Task: estimate the SevenNet-0 (machine-learned potential) result for RuCoNi₂Si₈ (Cm, monoclinic) (remark: without LO-TO splitting).
Answer: highest optical phonon frequency at Γ 340 1/cm

Task: estimate the DFT (PBEsol) result for Sr₃O₂S (P3̄m1, trigonal) (remark: without LO-TO splitting).
Answer: highest optical phonon frequency at Γ 392 1/cm

Q: What does PBE+D4 give for TlAlP₂ (R3m, rhombohedral) (remark: without LO-TO splitting)?
A: The highest optical phonon frequency at Γ is 419 1/cm.

In the lab, unstrained SnO2 (P42/mnm) shows a highest zone-centre phonon of 781 cm⁻¹ (Raman).
Task: estimate the AM05 result for rutile SnO₂ (under biaxial strain of -2% in the (110) plane) (remark: without LO-TO splitting).
Answer: highest optical phonon frequency at Γ 788 1/cm

Q: What does DFT (PBEsol) give for SnSi₃ (Fmm2, orthorhombic) (sheared by +1.8% between the [100] and [001] axes) (remark: without LO-TO splitting)?
A: The highest optical phonon frequency at Γ is 470 1/cm.

Task: estimate the PET-MAD-S 1.6 (machine-learned potential) result for WMoO6 (P4mm) (-1.5% biaxial strain in the (001) plane, other dimensions held) (remark: without LO-TO splitting).
Answer: highest optical phonon frequency at Γ 1049 1/cm

In experiments on TaP (non-centrosymmetric body-centred tetragonal (NbAs type), I41md), the highest zone-centre phonon is 410.9 cm⁻¹ (single crystal, 300 K, polarized micro-Raman).
Q: What does PET-MAD-S 1.6 (machine-learned potential) give for TaP (P-6m2) (remark: without LO-TO splitting)?
A: The highest optical phonon frequency at Γ is 357 1/cm.

Task: estimate the DFT (PBE) result for a two-dimensional structure of GaSe (uniaxially strained by -0.5% along a shortest lattice vector) (remark: without LO-TO splitting).
Answer: highest optical phonon frequency at Γ 295 1/cm